Simulation summary

r²SCAN predicts that a neutral Mg-on-Pb antisite in MgPbO2 [P4/nmm] (32-atom cell) has a calculated widest gap near the Fermi level of 2.470 eV and a calculated gap between filled and empty levels of 2.470 eV. r2SCAN+rVV10 predicts that a P-on-O substitution (1-fold site) in ordered Zn2Sn0.5Si0.5O4 [#216] (1 in 32) has a calculated widest gap near the Fermi level of 0.794 eV and a calculated gap between filled and empty levels of 0.000 eV. r²SCAN predicts that a F-on-O substitution (site 3 of 4) in ordered Cd2Ge0.5Si0.5O4 [#156] (12.5% F) has a calculated widest gap near the Fermi level of 1.207 eV and a calculated gap between filled and empty levels of 0.000 eV. HSE06@PBE gives Cd1 Mg1 Te3 Zn1 [#156] a calculated widest gap near the Fermi level of 1.756 eV and a calculated gap between filled and empty levels of 1.756 eV. HSE06@PBE gives neutral Se on the S site (site 2 of 2) in ordered W0.75Mo0.25S0.5Se1.5 [#8] (24-atom cell) a calculated widest gap near the Fermi level of 1.342 eV and a calculated gap between filled and empty levels of 1.342 eV. HSE06 predicts that a neutral O interstitial in monoclinic hafnium dioxide (24-atom cell) has a calculated widest gap near the Fermi level of 5.668 eV and a calculated gap between filled and empty levels of 5.668 eV. Measurements on undoped HfO2 (monoclinic, P21/c) find a band gap of 5.7 eV. PBEsol gives HfZrO4 [P21] a calculated widest gap near the Fermi level of 3.648 eV and a calculated gap between filled and empty levels of 3.648 eV. RPBE gives an In-on-Cd substitution in Cd1 K2 Se4 Si1 [#82] (1 in 4) a calculated widest gap near the Fermi level of 1.371 eV and a calculated gap between filled and empty levels of 0.000 eV. PBE+D4 predicts that a neutral O interstitial in Se (elemental selenium) [#152] (27-atom cell) has a calculated widest gap near the Fermi level of 0.398 eV and a calculated gap between filled and empty levels of 0.398 eV. Measurements on undoped Se (P3121) find a band gap of 1.74 eV. rVV10 gives a neutral W-on-Se antisite (next to 3 Mo) in WMoSe4 [P-6m2] (24-atom cell) (remark: doubtful: the moment doesn't fit the electron count, so bands are partly filled on this k-mesh) a calculated widest gap near the Fermi level of 0.444 eV and a calculated gap between filled and empty levels of 0.000 eV. As measured, Mo0.5W0.5Se2 (monolayer, P63/mmc) has an optical gap of 1.65 eV (monolayer, 12 K, photoluminescence). HSE06 gives beta-H2CdO2 (under -1.6% of biaxial strain in the (0001) plane (on the ordered crystal's own axes)) a calculated widest gap near the Fermi level of 3.372 eV and a calculated gap between filled and empty levels of 3.372 eV. Experimentally, H2CdO2 (P-3m1) has a band gap of 4.45 eV (nanostructure, 40 nm, optical absorption). rSCAN gives orthorhombic tridymite (SiO2) [C2221] a calculated widest gap near the Fermi level of 6.121 eV and a calculated gap between filled and empty levels of 6.121 eV. In experiments on SiO2 (amorphous, fused silica), the band gap is 8.9 eV. MS2 gives Cd3ZnTe4 [P-43m] a calculated widest gap near the Fermi level of 1.039 eV and a calculated gap between filled and empty levels of 1.039 eV. HSE06 gives a neutral Mg vacancy (6-fold site) in Mg2TiSiO6 [Cm] (30-atom cell) (remark: doubtful: the moment doesn't fit the electron count, so bands are partly filled on this k-mesh) a calculated widest gap near the Fermi level of 2.103 eV, a calculated gap between filled and empty levels of 0.000 eV, a net spin moment of the cell of 1.75 μB and a largest spin moment on one atom of 0.562 μB. PBE predicts that a Sc-on-Al substitution in rhombohedral lanthanum aluminum oxide [#167] (1 in 8) has a calculated widest gap near the Fermi level of 4.250 eV and a calculated gap between filled and empty levels of 4.250 eV. Measurements on undoped LaAlO3 (R-3c) find a band gap of 5.6 eV (single crystal, optical measurement). PBEsol gives a neutral La interstitial in hexagonal lanthanum(III) oxide [#164] (30-atom cell) (remark: doubtful: the moment doesn't fit the electron count, so bands are partly filled on this k-mesh) a calculated widest gap near the Fermi level of 3.000 eV and a calculated gap between filled and empty levels of 0.000 eV. As measured, undoped La2O3 (P-3m1) has a band gap of 6.0 eV. LDA gives WMo3Se4Te4 [P3m1] a calculated widest gap near the Fermi level of 0.387 eV and a calculated gap between filled and empty levels of 0.387 eV. HSE06 predicts that Au substituting for Zn in Mg2ZnS3 [P-3m1] (1 in 4) (remark: doubtful: a missing or small moment may come from starting with too little spin, or none) has a calculated widest gap near the Fermi level of 0.697 eV, a calculated gap between filled and empty levels of 0.000 eV, a net spin moment of the cell of 0.000 μB and a largest spin moment on one atom of 0.000 μB. r²SCAN predicts that a neutral Te vacancy (3-fold site) in ordered Sb2Se1.5Te1.5 [#2] (30-atom cell) has a calculated widest gap near the Fermi level of 0.608 eV and a calculated gap between filled and empty levels of 0.608 eV. Experiment gives undoped Sb2Se1.5Te1.5 (alloy) an optical gap of 0.09 eV (optical properties). PBE predicts that ordered Ge1.5Si1.5N4 [#5] has a calculated widest gap near the Fermi level of 2.643 eV and a calculated gap between filled and empty levels of 2.643 eV. HSE06@PBE predicts that a neutral Se vacancy (site 3 of 3) in ordered MoS0.5Se1.5 [#2] (24-atom cell) has a calculated widest gap near the Fermi level of 0.797 eV and a calculated gap between filled and empty levels of 0.797 eV. mBJ predicts that a neutral S interstitial in Mg8S4Se3Te [P3m1] (48-atom cell) has a calculated widest gap near the Fermi level of 2.463 eV and a calculated gap between filled and empty levels of 2.463 eV. PBE0+D4 predicts that N substituting for O (site 1 of 4) in CdZn6O7 [C2/m] (14.3% N) has a calculated widest gap near the Fermi level of 0.844 eV and a calculated gap between filled and empty levels of 0.000 eV. r²SCAN gives Al16 As4 P11 S1 [#8] a calculated widest gap near the Fermi level of 2.016 eV and a calculated gap between filled and empty levels of 0.000 eV.